Benchmark for cubic perovskite CsCdBr3 (Pm-3m)

Lattice constant a: calculated: r2SCAN 5.545 Å; PBEsol 5.484 Å | experiment: 5.33 Å (diffraction)
Volume: calculated: LDA 31.95 Å³/atom; PET-MAD-S 1.6 (machine-learned potential) 33.89 Å³/atom; AM05 34.44 Å³/atom; BLYP 37.79 Å³/atom; r2SCAN+rVV10 33.17 Å³/atom; SCAN 33.74 Å³/atom; rev-vdW-DF2 34.34 Å³/atom; SevenNet-l3i5 (machine-learned potential) 35.63 Å³/atom; r2SCAN 34.11 Å³/atom; MACE-MPA-0 (machine-learned potential) 35.97 Å³/atom; PBE+D3 34.66 Å³/atom; HSEsol 32.73 Å³/atom; PBE 35.46 Å³/atom; PBEsol 32.98 Å³/atom | experiment: 30.28 Å³/atom (diffraction)